Calculated properties

A two-dimensional crystal of LiCrBr₄ [P2/m] (N = 3 layers) was studied in vdW-DF-C09, where its net magnetic moment equals 0.50 μB per atom.

Cd₂Zn₂S₃Se [Cm] was studied in DFT-PBEsol, where its formation energy equals -0.69 eV per atom.

Within DFT-PBEsol, Ta₂Co₆B (111) [Fm3̄m] (8.5 Å thick layer) is found to have a mean distance to the nearest neighbour of 2.038 Å, a distance between the film's outermost nuclei of 6.354 Å and a shortest distance between two atoms of 1.890 Å.

The (010) surface of YSbS3 [P21/m] (10.1 Å film) was studied in vdW-DF3-opt1, where its electron affinity equals 3.72 eV.

Within MACE-MPA-0 (machine-learned potential), Pt₅Cu [C2/m] is found to have a formation energy of -0.07 eV per atom.

V₇Rh (100) [I4/mmm] (10.4 Å thick layer) was studied in r2SCAN+SOC, where its work function equals 4.72 eV.

Within DFT-PBEsol, Ag_Pt (next to 3 Ca, 3 In, 1 La and 4 Pt) in CaLaPt₄In₂ [P6̄m2] (1/16 substitution) is found to have a density of states within about 0.4 eV of the Fermi level of 0.454 states/eV per atom.

Nb_W (next to 6 Te) in ordered WS₀.₅Te₁.₅ [P3̄m1] (dopant: Nb, 25%) was studied in rVV10 (remark: doubtful: the moment doesn't fit the electron count, so bands are partly filled on this k-mesh), where its net spin moment of the cell equals 0.758 μB and its largest spin moment on one atom equals 0.364 μB.

SnGeSe₃ [P2₁/c] was studied in rev-vdW-DF2, where its volume equals 27.4 Å³ per atom.

Ga12Al9Ge2P19 [P1] (middle pair) was studied in DFT-r2SCAN (remark: doubtful), where its interaction energy of the pair (negative for attraction) equals 0.179 eV.

Within DFT-HSE06, SrMnGe [P4/nmm] is found to have a density of states within about 0.2 eV of the Fermi level of 0.363 states/eV per atom, a spin polarisation near the Fermi level of 1.39 % and a largest spin moment on one atom of 3.963 μB. Experiment gives it an ordered moment of 3.29 μB (for Mn, at a low temperature, by neutron diffraction).

Sb_Se (site 4 of 4) in ordered W₀.₇₅Mo₀.₂₅Se₂ [P6̄m2] (1/24 substitution) was studied in MACE-MPA-0+D3(BJ) (machine-learned potential), where its substitution energy equals 1.70 eV.

Within DFT-r2SCAN, Mg₃Ir₂RhGa₃ (101̄0) [P6̄2m] (12.6 Å thick layer) is found to have a work function of 4.24 eV.

Sr₃Sn₁₂P₂Se₁₃ [P1] (two widely spaced dopants) was studied in DFT (LDA) (remark: doubtful: it includes the strain energy of another functional's geometry), where its interaction energy of the pair (negative for attraction) equals 0.034 eV.

A thin film exposing the (101) face of YNi₂Cu₄ (thickness: approx. 8 Å, indexing: ordered cell) was studied in DFT-PBEsol, where its density of states within about 0.2 eV of the Fermi level equals 0.656 states/eV per atom.

Within DFT-r2SCAN, a two-dimensional crystal of MgB₂F₈ [C2/m] (N = 2 layers) is found to have an ionization potential of 11.00 eV.

ordered Hg₀.₂₅Zn₀.₇₅Se (112̄0) [P3m1] (8.1 Å thick layer) was studied in N12, where its ionization potential equals 5.48 eV.

Within DFT-PBEsol, CsUO3Br [P21/m] (remark: doubtful) is found to have a hole mass (harmonic mean over directions) of 4.896 m_e.

The (110) surface of MgRuRhSi [F-43m] (10.5 Å film) was studied in DFT-r2SCAN, where its surface energy equals 1.90 J/m².

pyrite-type GeN₂ (001) (9.4 Å thick layer) was studied in MACE-MPA-0+D3(BJ) (machine-learned potential), where its surface energy equals 1.30 J/m².

MnNi2 [I41/amd] was studied in MACE-MPA-0 (machine-learned potential), where its bulk modulus equals 160 GPa.

Within DFT-r2SCAN, KAgReBr₆ [P312] is found to have a density of 4.453 g/cm³, a mean distance to the nearest neighbour of 2.648 Å, a lattice constant a of 7.100 Å, a lattice constant c of 6.940 Å and a mean distance from Br to its nearest neighbour of 2.525 Å.

A neutral Rb vacancy in RbBrCl2 [P63/mmc] (32-atom cell, from the pure elements) was studied in DFT-r2SCAN, where its formation energy equals 5.33 eV.

NiTaO₄ [I4₁md] was studied in N12-SX, where its net magnetic moment equals 0.17 μB per atom.

Within DFT-r2SCAN, the (010) surface of Sn6S2SeTe3 [C2/m] (6.4 Å film) is found to have a surface energy of 0.46 J/m².

Within DFT-PBEsol, a thin film exposing the (0001) face of Pt₃Zn₂ (film thickness ~11 Å, {111}-oriented with respect to the parent cubic axes, Ni in place of the outermost Pt) is found to have a mean distance to the nearest neighbour of 2.457 Å, a height between the outermost atoms of 7.771 Å and a distance from a replaced site to the nearest atom of the rest of the film of 2.409 Å.

Within DFT (LDA), Be2SnSiP4 [I-4] is found to have a hole mass (harmonic mean over directions) of 0.259 m_e.

PdNi₂Sn₄ (001) [C2/m] (10.1 Å thick layer) was studied in BEEF-vdW, where its work function equals 4.47 eV.

AlSnO₃ [P3̄1m] was studied in DFT-HSE06, where its volume equals 13.7 Å³ per atom.

Mo_W (site 2 of 2) in TaNbW₂Se₈ [P3m1] (1/8 substitution) was studied in rVV10, where its density of states within about 0.4 eV of the Fermi level equals 0.404 states/eV per atom.

Within DFT-r2SCAN, Ga_Zn in Zn₂SbNi₃O₈ [R3̄m] (1/4 substitution) (remark: not the ground state) is found to have a density of states within about 0.4 eV of the Fermi level of 0.204 states/eV per atom, a spin polarisation near the Fermi level of 70.63 %, a net spin moment of the cell of 11 μB and a largest spin moment on one atom of 1.572 μB.

A two-dimensional crystal of MnC₂O₆ [R3̄] (1 layer thick) was studied in MS-B86bl, where its net magnetic moment equals 0.33 μB per atom.